First-principles data

r²SCAN run on Si3 Sn1 [C2] finished: E_form = 0.3 eV atom⁻¹
PW91 run on In2 N3 Sc1 [P3m1] (remark: doubtful: it includes the strain energy of another functional's geometry) finished: E_form = -0.5 eV atom⁻¹
GGA-PBE run on Mo4 S1 Se7, two-dimensional (2D) nanosheet (remark: doubtful: it includes the strain energy of another functional's geometry) finished: E_form = -0.6 eV atom⁻¹
revPBE run on Li1 Mg2 Pt1 [Fm-3m] finished: E_form = -0.6 eV atom⁻¹
MACE-MPA-0 (machine-learned potential) run on Al1 Lu2 O6 Sc1 [I4/m] finished: E_form = -3.4 eV atom⁻¹
PET-OMat-S (machine-learned potential) run on Fe2 Ni3 [P-3m1] finished: E_form = 0.0 eV atom⁻¹
GGA-PBE run on C15 MgZn2, started as R32 (remark: doubtful: it includes the strain energy of another functional's geometry) finished: E_form = -0.1 eV atom⁻¹; vs measured: MgZn2 (P63/mmc): formation enthalpy -32.7 kJ/mol (298 K, tin solution calorimetry)
r²SCAN run on N2 Nb1 Ta1 [Pmm2] finished: E_form = -1.4 eV atom⁻¹
PET-OMAD-S+D3(BJ) (machine-learned potential) run on Sb2 Se1 Te2 [R3m] finished: E_form = -0.2 eV atom⁻¹
PET-OMat-S (machine-learned potential) run on Ni1 Pt1 W2 [Pmm2] finished: E_form = -0.1 eV atom⁻¹
PET-OMat-S (machine-learned potential) run on Co3 Cu4 [R-3m] finished: E_form = 0.1 eV atom⁻¹
SevenNet-l3i5 (machine-learned potential) run on Si3 Sn7 [R3m] finished: E_form = 0.1 eV atom⁻¹
PBE+U run on Cr1 Ge2 O8 Sr2 [P4bm] finished: E_form = -2.5 eV atom⁻¹
LDA run on Cu1 In1 Sn1 [Cm] finished: E_form = 0.0 eV atom⁻¹
LDA run on Hf1 Mo2 Nb1 S8 [P-6m2] (remark: doubtful: it includes the strain energy of another functional's geometry) finished: E_form = -1.2 eV atom⁻¹
GGA-PBE run on orthorhombic Cd2SnO4 finished: E_form = -1.3 eV atom⁻¹
PET-OMAD-S (machine-learned potential) run on Ge1 Pt8 Si3 [P2/m] finished: E_form = -0.7 eV atom⁻¹
GGA-PBE run on wurtzite SiGe [P63mc] finished: E_form = 0.0 eV atom⁻¹
TPSS run on Co1 Fe2 Ni1 [Cmmm] (remark: doubtful: it includes the strain energy of another functional's geometry) finished: E_form = 0.0 eV atom⁻¹
PW91 run on Hf1 S8 Sn3 [R-3m] finished: E_form = -0.7 eV atom⁻¹
revPBE run on BaSnS3 [P63/mmc] finished: E_form = -1.1 eV atom⁻¹
MACE-MPA-0+D3(BJ) (machine-learned potential) run on Al3 Ga1 O6 [R32], R32 order with 50% unlike pairs finished: E_form = -3.0 eV atom⁻¹
r2SCAN+SOC run on ThAs2 [P4/nmm] finished: E_form = -1.2 eV atom⁻¹
GGA-PBEsol run on C2 Si1 Ta3 [P6_3/mmc] finished: E_form = -0.6 eV atom⁻¹